{"compound": "Nb5C6", "space_group": "P63/mcm, no. 193", "method": "SevenNet-l3i5 (machine-learned potential)", "enthalpy of formation [eV atom⁻¹]": 0.0}
{"compound": "MnZnO2", "space_group": "P3m1, no. 156", "system": "(0001) in-plane biaxial strain of -1.5%", "method": "PBEsol", "total magnetic moment per atom [Bohr magnetons per atom]": 1.2}
{"compound": "MnB2ZrO6", "space_group": "R-3", "method": "MACE-MPA-0 (machine-learned potential)", "arithmetic mean of the Voigt and Reuss shear moduli [GPa]": 64.87, "Young's modulus E in the Hill approximation [GPa]": 168.4, "stiffness matrix element C11 [GPa]": 272.0, "stiffness matrix element C12 [GPa]": 111.3, "stiffness matrix element C13 [GPa]": 89.49, "stiffness matrix element C33 [GPa]": 169.4}
{"compound": "cubic Mg2Ge", "method": "PBE", "theoretical bandgap energy [eV]": 0.2, "observed": "band gap = 0.53 eV (300 K, indirect)"}
{"compound": "ordered Mg0.5Cd0.5SnO3", "space_group": "R3, no. 146", "system": "uniaxial strain ∥ [0001]: +3%", "method": "PET-OMAD-S+D3(BJ) (machine-learned potential)", "E_strain [meV per atom]": 4.909, "uniaxial stress σ (positive in tension) [GPa]": 4.447}
{"compound": "CoCuAl6", "space_group": "P-6m2, no. 187", "method": "RPBE", "theoretical bandgap energy [eV]": 0.0}
{"compound": "Pb3Hg2ZnTe6", "space_group": "P3m1, no. 156", "system": "with the lattice vectors of Cd3Hg2ZnTe6", "method": "PBE", "theoretical bandgap energy [eV]": 0.0}
{"compound": "AlB3N3As", "space_group": "Imm2, no. 44", "method": "rev-vdW-DF2", "theoretical minimum direct band gap [eV]": 2.094}
{"compound": "Ti3Se4Te2", "space_group": "P-3m1, no. 164", "method": "rev-vdW-DF2", "remark": "doubtful", "electronic DOS in a window of about ±0.2 eV centered on the Fermi energy [states/eV per atom]": 0.389}
{"compound": "BaBeSe2", "space_group": "P3m1", "method": "PBEsol", "enthalpy of formation [eV atom⁻¹]": -0.9}
{"compound": "NiAs-type NiTe", "space_group": "P63/mmc", "method": "PBE", "average volume per atom [A^3/atom]": 18, "observed": "volume = 18.15 Å³/atom (diffraction)"}
{"compound": "ordered MoSe1.5Te0.5", "space_group": "P3m1, no. 156", "system": "(0001) in-plane biaxial strain of -0.75%", "method": "PBE+D3(BJ)", "perpendicular strain ε_⊥ along the (0001) normal [%]": 0.317}